First-principles data

formula  space group  case  functional  theoretical band gap [eV]  experiment
MoSTe  -  two-dimensional crystal, biaxial in-plane strain ε = +2%  DFT (PBEsol)  0.82  -
gamma''-iron mononitride  -  under biaxial strain of -2.4% in the (001) plane  DFT (PBE)  0.00  -
Zr2LaKO6  #121  -  HSE06 hybrid DFT  5.26  -
Pb2HfTiO6  I4mm  -  RPBE  2.29  -
Mg3Sb2  P-3m1  -  DFT (PBE)  0.21  band gap = 0.82 eV (0 K)
B4N3P  #8  -  optB88-vdW  1.46  -
Cu10ScSr  #191  external pressure of 16 GPa  r2SCAN meta-GGA  0.00  -
ordered GaP0.5As0.5  #156  -  HSE06+D3(BJ)  1.70  GaP0.5As0.5 (alloy, F-43m): band gap = 2.0 eV (300 K)
NbZr4CrN6  #164  in the CrTi4NbN6 lattice  DFT (PBEsol)  0.00  -
WMoN2  P-3m1  -2% biaxial strain in the (0001) plane  WC  0.00  -
LiOH (anhydrous lithium hydroxide)  #129  under biaxial strain of +1% in the (001) plane  r2SCAN meta-GGA  4.89  -
InCu2YO4  #164  -  HSE06 hybrid DFT  1.96  -